With PBEsol, we obtain for CdHgSe2 (P-4m2) an arithmetic mean of the Voigt and Reuss shear moduli of 14.63 GPa, a Young's modulus E in the Hill approximation of 40.11 GPa, an elastic stiffness c11 of 76.71 GPa, an elastic stiffness c12 of 32.71 GPa, an elastic stiffness c13 of 46.37 GPa and an elastic stiffness c33 of 62.07 GPa.

With PET-OMat-S+D3(BJ) (machine-learned potential), we obtain for CaCdBr4 (No. 10) an arithmetic mean of the Voigt and Reuss shear moduli of 8.58 GPa, a Young's modulus E in the Hill approximation of 22.04 GPa and a VRH Poisson's ratio of 0.285.

Calculations on Al3P2As (No. 9) with GFN1-xTB (tight binding) yield an arithmetic mean of the Voigt and Reuss shear moduli of 35.35 GPa, a Young's modulus E in the Hill approximation of 90.67 GPa, a highest Γ-point phonon frequency of the simulation cell of 401.3 1/cm and a ΔE vs. Imm2 order of 0.288 meV atom⁻¹.

Calculations on HfSnTe2Se2 (No. 5) with PBE yield an arithmetic mean of the Voigt and Reuss shear moduli of 4.88 GPa, a Young's modulus E in the Hill approximation of 12.16 GPa, a VRH Poisson's ratio of 0.247, a polycrystalline longitudinal elastic wave velocity vl of 1.682 km/s and a vt (polycrystal) of 0.975 km/s.

With PBE, we obtain for cubic BaSnO3 (Pm-3m) an arithmetic mean of the Voigt and Reuss shear moduli of 89.03 GPa, a Young's modulus E in the Hill approximation of 219.3 GPa, an elastic stiffness c11 of 252.3 GPa, an elastic stiffness c12 of 78.17 GPa and an elastic stiffness c44 of 90.36 GPa. When BaSnO3 (Pm-3m) is measured, the shear modulus is 99.9 GPa (ceramic, 298 K, 95% dense) and the Young's modulus is 244 GPa (cubic, ceramic, 298 K, about 95% dense).

Calculations on LaSc2S4Cl (No. 123) with PBE yield an arithmetic mean of the Voigt and Reuss shear moduli of 16.09 GPa, a Young's modulus E in the Hill approximation of 44.10 GPa, an elastic stiffness c11 of 90.81 GPa, an elastic stiffness c12 of 61.19 GPa and an elastic stiffness c13 of 35.09 GPa.

Calculations on Nb8Al2C3N3 (P-3m1) with MACE-MPA-0 (machine-learned potential) yield an arithmetic mean of the Voigt and Reuss shear moduli of 95.89 GPa, a Young's modulus E in the Hill approximation of 252.1 GPa, an elastic stiffness c11 of 337.8 GPa, an elastic stiffness c12 of 156.4 GPa, an elastic stiffness c13 of 179.3 GPa and an elastic stiffness c33 of 335.7 GPa.

Calculations on Y3AlO6 (No. 8) with MACE-MPA-0 (machine-learned potential) yield an arithmetic mean of the Voigt and Reuss shear moduli of 41.35 GPa and a Young's modulus E in the Hill approximation of 105.1 GPa.

Calculations on Fe7Ni (No. 187) with MEAM (force field) yield an arithmetic mean of the Voigt and Reuss shear moduli of 51.38 GPa, a Young's modulus E in the Hill approximation of 140.4 GPa, an elastic stiffness c11 of 247.8 GPa, an elastic stiffness c12 of 154.7 GPa, an elastic stiffness c13 of 122.7 GPa and an elastic stiffness c33 of 281.6 GPa.

With SevenNet-l3i5 (machine-learned potential), we obtain for MgZnSnO4 (Imma) an arithmetic mean of the Voigt and Reuss shear moduli of 51.74 GPa and a Young's modulus E in the Hill approximation of 138.1 GPa.

Calculations on Co4AlGe3 (No. 146) with MACE-MPA-0 (machine-learned potential) yield an arithmetic mean of the Voigt and Reuss shear moduli of 91.15 GPa, a Young's modulus E in the Hill approximation of 232.3 GPa, an elastic stiffness c11 of 313.2 GPa, an elastic stiffness c12 of 117.7 GPa, an elastic stiffness c13 of 101.6 GPa and an elastic stiffness c33 of 281.2 GPa.

Calculations on OsPb (No. 198) with r²SCAN yield an arithmetic mean of the Voigt and Reuss shear moduli of 44.56 GPa, a Young's modulus E in the Hill approximation of 121.2 GPa, an elastic stiffness c11 of 186.6 GPa, an elastic stiffness c12 of 123.2 GPa, an elastic stiffness c44 of 56.01 GPa and a VRH Poisson's ratio of 0.360.

With PET-OMAD-S (machine-learned potential), we obtain for YSc2AlN4 (No. 10) an arithmetic mean of the Voigt and Reuss shear moduli of 127.6 GPa, a Young's modulus E in the Hill approximation of 313.4 GPa, a VRH Poisson's ratio of 0.228, a polycrystalline longitudinal elastic wave velocity vl of 8.701 km/s, a vt (polycrystal) of 5.167 km/s and a Debye temperature from elastic wave velocities of 757.6 K.

With PET-MAD-S 1.6+D3(BJ) (machine-learned potential), we obtain for cubic SrHfO3 an arithmetic mean of the Voigt and Reuss shear moduli of 108.2 GPa, a Young's modulus E in the Hill approximation of 267.7 GPa, an elastic stiffness c11 of 371.5 GPa, an elastic stiffness c12 of 68.70 GPa, an elastic stiffness c44 of 86.17 GPa and a VRH Poisson's ratio of 0.237. Experiment gives SrHfO3 (Pnma) a Young's modulus of 219.8 GPa (polycrystal). Experiment gives SrHfO3 (orthorhombic perovskite, Pnma) a shear modulus of 87.9 GPa (ceramic, 298 K, 91% dense, ultrasonic pulse-echo).

With MACE-MPA-0 (machine-learned potential), we obtain for MgAs2O6 (P42/mnm) an arithmetic mean of the Voigt and Reuss shear moduli of 111.8 GPa, a Young's modulus E in the Hill approximation of 276.5 GPa, an elastic stiffness c11 of 245.7 GPa, an elastic stiffness c12 of 119.0 GPa, an elastic stiffness c13 of 119.1 GPa and an elastic stiffness c33 of 401.9 GPa.

With SevenNet-0 (machine-learned potential), we obtain for LuGa2AlO6 (No. 146) an arithmetic mean of the Voigt and Reuss shear moduli of 76.26 GPa, a Young's modulus E in the Hill approximation of 200.6 GPa, an elastic stiffness c11 of 323.9 GPa, an elastic stiffness c12 of 160.0 GPa, an elastic stiffness c13 of 106.8 GPa and an elastic stiffness c33 of 259.5 GPa.

With PET-OMat-S (machine-learned potential), we obtain for TiWCS (No. 187) an arithmetic mean of the Voigt and Reuss shear moduli of 89.73 GPa, a Young's modulus E in the Hill approximation of 233.1 GPa, an elastic stiffness c11 of 322.1 GPa, an elastic stiffness c12 of 106.2 GPa, an elastic stiffness c13 of 132.7 GPa and an elastic stiffness c33 of 354.9 GPa.

Calculations on MgGeN2 (No. 160) with PET-MAD-S 1.6 (machine-learned potential) yield an arithmetic mean of the Voigt and Reuss shear moduli of 82.11 GPa, a Young's modulus E in the Hill approximation of 205.2 GPa, an elastic stiffness c11 of 273.8 GPa, an elastic stiffness c12 of 85.19 GPa, an elastic stiffness c13 of 47.21 GPa and an elastic stiffness c33 of 323.9 GPa.

With PBEsol, we obtain for ordered In0.75Ga0.25Sb (No. 8) (remark: doubtful) an arithmetic mean of the Voigt and Reuss shear moduli of 20.30 GPa, a Young's modulus E in the Hill approximation of 52.85 GPa, a VRH Poisson's ratio of 0.302, a theoretical Vickers hardness (Hv, empirical model) of 3.065 GPa, a polycrystalline longitudinal elastic wave velocity vl of 3.556 km/s and a vt (polycrystal) of 1.894 km/s.

Calculations on WZ AlAs (lattice parameters set to GaAs values) with PBE yield an arithmetic mean of the Voigt and Reuss shear moduli of 38.56 GPa, a Young's modulus E in the Hill approximation of 96.59 GPa, an elastic stiffness c11 of 122.0 GPa, an elastic stiffness c12 of 42.94 GPa and an elastic stiffness c13 of 29.43 GPa. Measurements on unstrained AlAs (F-43m) find a shear modulus of 42.4 GPa and a Young's modulus of 116 GPa.

Calculations on Ru7Co (No. 38) with GFN1-xTB (tight binding) yield an arithmetic mean of the Voigt and Reuss shear moduli of 121.6 GPa and a Young's modulus E in the Hill approximation of 307.6 GPa.

With rigid-ion Morse (force field), we obtain for MgZnO2 (P3m1) an arithmetic mean of the Voigt and Reuss shear moduli of 34.33 GPa, a Young's modulus E in the Hill approximation of 94.85 GPa and a ΔE relative to Cm of 0.61 meV atom⁻¹.

With PBE, we obtain for Pb2CdSe3 (No. 164) an arithmetic mean of the Voigt and Reuss shear moduli of 20.01 GPa, a Young's modulus E in the Hill approximation of 53.09 GPa, an elastic stiffness c11 of 75.37 GPa, an elastic stiffness c12 of 39.44 GPa and an elastic stiffness c13 of 38.83 GPa.

With PET-OMat-S (machine-learned potential), we obtain for CoCuAl2 (R3m) an arithmetic mean of the Voigt and Reuss shear moduli of 49.71 GPa, a Young's modulus E in the Hill approximation of 130.3 GPa, an elastic stiffness c11 of 168.6 GPa, an elastic stiffness c12 of 97.39 GPa, an elastic stiffness c13 of 67.04 GPa and an elastic stiffness c33 of 238.0 GPa.

With PET-OMAD-S+D3(BJ) (machine-learned potential), we obtain for wurtzite InN (No. 186) an arithmetic mean of the Voigt and Reuss shear moduli of 49.68 GPa, a Young's modulus E in the Hill approximation of 133.1 GPa, an elastic stiffness c11 of 209.8 GPa, an elastic stiffness c12 of 112.0 GPa, an elastic stiffness c13 of 94.81 GPa and an elastic stiffness c33 of 221.3 GPa. In the lab, it shows a C12 of 104 GPa (wurtzite, 300 K). In the lab, InN (P63mc) shows a C11 of 225 GPa (film, grazing-incidence inelastic x-ray scattering), a C13 of 108 GPa (film, grazing-incidence inelastic x-ray scattering) and a C33 of 265 GPa (film, grazing-incidence inelastic x-ray scattering).

With Stillinger-Weber (force field), we obtain for Zn6Te5S (No. 157) an arithmetic mean of the Voigt and Reuss shear moduli of 25.11 GPa, a Young's modulus E in the Hill approximation of 66.90 GPa, an elastic stiffness c11 of 104.5 GPa, an elastic stiffness c12 of 52.23 GPa, an elastic stiffness c13 of 45.29 GPa and an elastic stiffness c33 of 102.4 GPa.

Calculations on ordered Sc0.8Ga0.2N (No. 12) with PET-MAD-S 1.6 (machine-learned potential) yield an arithmetic mean of the Voigt and Reuss shear moduli of 142.5 GPa, a Young's modulus E in the Hill approximation of 346.5 GPa, a VRH Poisson's ratio of 0.216, a polycrystalline longitudinal elastic wave velocity vl of 9.008 km/s, a vt (polycrystal) of 5.421 km/s and a Debye temperature from elastic wave velocities of 803.9 K.

Calculations on ScAlO3 (No. 221) with rigid-ion Morse (force field) yield an arithmetic mean of the Voigt and Reuss shear moduli of 109.8 GPa, a Young's modulus E in the Hill approximation of 275.3 GPa, a ΔE relative to R-3c of 346.0 meV atom⁻¹, a VRH Poisson's ratio of 0.253, a polycrystalline longitudinal elastic wave velocity vl of 9.116 km/s and a vt (polycrystal) of 5.240 km/s. Experiment gives ScAlO3 (Pnma) a transverse speed of sound of 4.86 km/s (polycrystal, bulk density 4.15 g/cm3). Experiment gives ScAlO3 (perovskite, Pnma) a shear modulus of 140 GPa (isotropic aggregate) and a longitudinal speed of sound of 10.08 km/s (isotropic aggregate value).

Calculations on MgNiZn (No. 74) with SevenNet-l3i5 (machine-learned potential) yield an arithmetic mean of the Voigt and Reuss shear moduli of 42.37 GPa and a Young's modulus E in the Hill approximation of 111.8 GPa.

With PET-OMat-S (machine-learned potential), we obtain for ordered Sn0.25Si0.75 (No. 156) an arithmetic mean of the Voigt and Reuss shear moduli of 41.11 GPa, a Young's modulus E in the Hill approximation of 102.7 GPa, an elastic stiffness c11 of 123.1 GPa, an elastic stiffness c12 of 44.43 GPa, an elastic stiffness c13 of 32.57 GPa and an elastic stiffness c33 of 148.8 GPa.

Calculations on GaP (No. 166) with PBE+D3 yield an arithmetic mean of the Voigt and Reuss shear moduli of 50.09 GPa, a Young's modulus E in the Hill approximation of 123.4 GPa, a total energy per atom referenced to the zinc-blende (B3) structure of 116.2 meV atom⁻¹, a VRH Poisson's ratio of 0.232 and a theoretical Vickers hardness (Hv, empirical model) of 7.564 GPa. In experiments on GaP (F-43m), the shear modulus is 56.5 GPa and the Poisson's ratio is 0.31 (single crystal). In experiments on GaP (zincblende, F-43m), the Young's modulus is 142.9 GPa (isotropic polycrystal average) and the Knoop hardness is 964 kgf/mm².

With MACE-MPA-0 (machine-learned potential), we obtain for B2 PdAl an arithmetic mean of the Voigt and Reuss shear moduli of 41.14 GPa, a Young's modulus E in the Hill approximation of 113.1 GPa, an elastic stiffness c11 of 170.8 GPa, an elastic stiffness c12 of 139.5 GPa, an elastic stiffness c44 of 76.78 GPa and a VRH Poisson's ratio of 0.374.